Calculated properties

r2SCAN predicts that Cs2SnBr3Cl3 (R3m) (1 + 1 superlattice) has a formation energy per atom of -1.67 eV atom⁻¹.
MACE-MPA-0 (machine-learned potential) predicts that HfN2Ti (P-6m2, no. 187) has a V/N of 10.6 Å3/atom.
PBE+D3(BJ) predicts that BeBr2 (Ibam) has a lattice constant a of 5.505 Å, a b-axis length of 10.42 Å, a unit-cell edge length c of 5.499 Å, a crystallographic density D_x of 3.554 g cm⁻³, a mean nearest-neighbor separation of 2.189 Å and an average distance between Br and its 2 nearest neighbours of 2.189 Å. In experiments on BeBr2 (Ibam), a = 5.569, b = 10.405, c = 5.543 Å (diffraction, on the paper's own axes) and the density is 3.5 g/cm³ (298 K).
PBEsol gives B2 cesium bromide an electron effective mass of 0.29 m₀.
PBE+D3(BJ) predicts that WMoSe2Te2 (P3m1) has a V/N of 21.9 Å3/atom.
LDA gives a sheet of GeSb2Se4 (remark: doubtful) a CBM depth below vacuum of 5.68 eV.
PBE predicts that Se4SnTa (P2/m, no. 10) has a calculated E_g of 0.00 eV.
PBEsol gives S3SeSn2 (C2, no. 5) a V/N of 28.3 Å3/atom.
PBE+SOC gives Ga2NP (P3m1, no. 156) an electronic DOS in a window of about ±0.4 eV centered on the Fermi energy of 0.073 states/eV per atom.
AM05 predicts that Sc2InN3 (P3m1) has an electron effective mass of 0.28 m₀.
PBEsol gives W2N (R-3m) a V/N of 11.9 Å3/atom.
PBE predicts that Zn4SeSTe2 (P3m1) (2 + 2 superlattice) has a V/N of 25.5 Å3/atom.